DFT results

orthorhombic LiGaS₂ by HSEsol => theoretical band-gap energy 4.26 eV; vs observed: band gap 4.15 eV (orthorhombic Pna21, single crystal, optical absorption)
rhombohedral CrBr₃ by B3LYP (remark: it relaxed far from the starting structure) => total magnetic moment per atom 0.75 Bohr magnetons per atom; vs observed: saturation moment per atom 0.75 μB (BiI3 type, saturation magnetization, easy axis c)